Calculated properties

[PBEsol] NiMo (P-6m2): average Fermi velocity = 4.489 10⁵ m/s
[PBEsol] BiGaSe2Te, two-dimensional crystal (remark: doubtful): valence band maximum below the vacuum level = 5.6 eV
[HSE06] Hg3STe2 (P3m1), +1.5% uniaxial strain along [0001]: computed VBM–CBM gap = 0.0 eV
[LDA] CuSn3 (C2/m): average DOS within approximately ±0.2 eV of the Fermi level = 0.441 states/eV per atom
[rev-vdW-DF2] ReSSe (R3m): formation energy from the elements = -0.3 eV/atom
[LDA] cubic tin telluride: cell volume per atom = 31 A^3/atom; vs lab value: volume = 31.55 Å³/atom (diffraction)
[MACE-MPA-0 (machine-learned potential)] InGaSTe (Pm): formation energy from the elements = -0.4 eV/atom
[r2SCAN] W2SeO9 (P4/mmm), at 3 GPa (remark: doubtful): average DOS within approximately ±0.4 eV of the Fermi level = 0.270 states/eV per atom
[PET-OMat-S (machine-learned potential)] tungsten trisulfide (WS3) (P4/mbm) (remark: doubtful: it relaxed to a cell whose proportions differ from the given one's by over 8%): total energy with respect to the P6/mmm structure = -189.7 meV per atom
[r2SCAN+D4] InGaCuO4 (R3m), -1.5% uniaxial strain along [11-20]: average DOS within approximately ±0.2 eV of the Fermi level = 0.178 states/eV per atom, spin polarisation of the electronic states near the Fermi level = -95.78 %, maximum site-projected spin moment = 0.672 μB
[PET-OMat-S (machine-learned potential)] ZrPdTe2S2 (P2/m): formation energy from the elements = -0.6 eV/atom
[PBE] Pb5Zr3Hf2O15 (R3m): formation energy from the elements = -2.5 eV/atom
[r2SCAN] GaAl2B2As5 (Imm2), -3% uniaxial strain along [100]: lattice constant a = 3.612 Å, b lattice parameter = 3.738 Å, unit-cell edge length c = 27.49 Å, D_calc = 4.651 g/cm3, mean distance to the closest neighbouring atom = 2.266 Å, smallest first-neighbour distance of arsenic = 2.142 Å
[MACE-MPA-0 (machine-learned potential)] RuIn3 (P42/mnm), +1.2% biaxial strain in the (001) plane: E(ε) − E(0) = 2.775 meV per atom, mean in-plane stress (negative in compression) = 1.623 GPa
[optB88-vdW] W3MoN4 (Pmm2), -0.8% biaxial strain in the (100) plane: average DOS within approximately ±0.2 eV of the Fermi level = 0.514 states/eV per atom
[GFN1-xTB (tight binding)] 24R-silicon carbide, -0.75% uniaxial strain along [11-20]: hole effective mass mh* harmonically averaged over directions = 0.914 m_0; vs lab value: unstrained SiC (6H, P63mc): hole mass = 1 m_e
[PBE+D3(BJ)] ZrTe5 (Cmcm): cell volume per atom = 32 A^3/atom
[TPSS] Fe2PdNi9 (Cmmm): average DOS within approximately ±0.4 eV of the Fermi level = 0.963 states/eV per atom, spin polarisation of the electronic states near the Fermi level = -57.24 %, maximum site-projected spin moment = 2.852 μB
[rSCAN] TiMoSi2 (Pmm2) (remark: doubtful: it includes the strain energy of another functional's geometry): formation energy from the elements = -0.4 eV/atom
[PW91] Mg3NAs (Pnma) (remark: doubtful: differences from other cells or methods may come from unequal k-meshes, smearings or other settings): electron effective mass = 0.11 m_0
[PBE] FeB-type HfSi (Pnma), -2% biaxial strain in the (001) plane: computed VBM–CBM gap = 0.0 eV
[PBE] Ti4Al3Ru (Im-3m): net magnetization = 0.0 μB/atom
[PBEsol] LaB2O4Cl (P-1): cell volume per atom = 13 A^3/atom; vs lab value: volume = 13.53 Å³/atom (diffraction)
[LDA] L11 PtCu: average DOS within approximately ±0.2 eV of the Fermi level = 0.435 states/eV per atom, average Fermi velocity = 7.272 10⁵ m/s
[HSE06@PBE] CuPt-type InAlP2, -3% biaxial strain in the (0001) plane: computed VBM–CBM gap = 1.7 eV; vs lab value: Al0.5In0.5P (alloy, F-43m): smallest direct gap = 2.69 eV (film, 5 K)
[PBE] NdLa (R-3m), -0.75% biaxial strain in the (0001) plane: cell volume per atom = 35 A^3/atom
[PBE+D3(BJ)] W2SSe3 (P-6m2): computed VBM–CBM gap = 0.5 eV
[AM05] WS2 (P21/c), -1% uniaxial strain along [001]: cell volume per atom = 17 A^3/atom; vs lab value: unstrained WS2 (R3m): volume = 17.74 Å³/atom (diffraction)
[PBEsol+D3(BJ)] bayerite H3AlO3 (P21/c): computed VBM–CBM gap = 5.5 eV
[PBEsol] Y3GaAl2N6 (P3m1) (remark: doubtful): hole effective mass mh* harmonically averaged over directions = 2.641 m_0
[LDA] Ta3VO10 (Pm), +1.2% biaxial strain in the (001) plane: cell volume per atom = 13 A^3/atom
[PBE] Pb2HfTiO6 (P4mm): hole effective mass mh* harmonically averaged over directions = 0.561 m_0